Crystal & Space group & System & measured & Theory & Remark & Result \\
\hline
TiMoCu2 (1 0 0) surface & Pmn2_1 & 4.4 Å film & - & EAM (force field) & - & surface energy σ 1.43 J m-2 \\
antifluorite disodium selenide & Fm-3m & - & volume 26.31 Å³/atom (diffraction) & r²SCAN & - & atomic volume 25.9 Å³/atom \\
ordered HgSe0.4Te0.6 & R3m & - & - & PET-MAD-S 1.6 (machine-learned potential) & - & bulk elastic modulus 41 GPa \\
Fe2Ni (1 1 0) surface & I4/mmm & 7.0 Å film & - & GGA-PBE & - & WF 4.40 eV \\
CoNiBr4 & P2/m & two-dimensional structure, 2 layers & - & rev-vdW-DF2 & - & WF 6.03 eV \\
ordered Cs0.5Rb0.5Ti2CP & I4mm & - & - & GGA-PBEsol & - & highest Γ-point phonon frequency of the simulation cell 614.0 cm-1; alloy formation enthalpy from the P4mm parent compounds RbTi2CP and CsTi2CP 3.606 meV/atom \\
orthorhombic platinum monosilicide (0 0 1) surface & Pnma & 11.8 Å film & - & GGA-PBEsol & - & mean nearest-neighbour distance 2.403 Å; slab thickness d between the centres of the outermost atoms 10.81 Å; separation of the closest pair of atoms 2.365 Å \\
Ge6S3Se2Te & P3m1 & neutral V_Se defect (site 1 of 2), 36-atom cell, from the pure elements & - & GGA-PBE & doubtful: it includes the strain energy of another functional's geometry & defect formation energy 2.04 eV \\
B2 NiAl & Pm-3m & Co substituting for Ni, 1 in 16 & - & GGA-PBE & - & substitution energy 0.21 eV \\
ordered GaP0.5As0.5 (1 0 0) surface & Pmn2_1 & 4.0 Å film & - & PET-OMAD-S (machine-learned potential) & - & surface energy σ 0.60 J m-2 \\
HgGeBr5Cl & - & two-dimensional structure & - & GGA-PBEsol & - & heat of formation -0.64 eV atom⁻¹ \\
ScNbSi2 & Pmn21 & (010) surface, 13.9 Å film & - & LDA & - & CBM depth below vacuum 2.46 eV \\
In2AlN3 & Cm & Si_N defect (site 2 of 6), 4.17% Si & - & r²SCAN & - & calculated ε(lowest unoccupied) − ε(highest occupied) 0.133 eV \\
cristobalite-type germanium oxide & P4_12_12 & Ga_Ge defect, 25% Ga & undoped GeO2 (rutile, P42/mnm): band gap 4.68 eV & GGA-PBEsol & - & calculated widest band gap in the vicinity of the Fermi level 3.270 eV; calculated ε(lowest unoccupied) − ε(highest occupied) 0.000 eV \\
In2TeSe & P63mc & sheet, 1 layer & - & HSE06@PBE & - & calculated minimum direct energy gap 1.786 eV \\
HfTaO4 & P4/mmm & (101) surface, 11.5 Å film & - & GGA-PBEsol & - & WF 3.26 eV \\